* ordered Mg0.25Zn0.75Te (P-43m, no. 215), +1.5% (110) biaxial strain: DD-RSH-CAM calculated lowest direct band-gap energy E_dir 2.517 eV [experiment: unstrained Mg0.25Zn0.75Te (alloy, F-43m): band gap 2.4 eV (UV-vis-NIR transmittance)]
* cubic tin(II) telluride: HSE06 calculated lowest direct band-gap energy E_dir 0.282 eV [experiment: band gap 0.18 eV]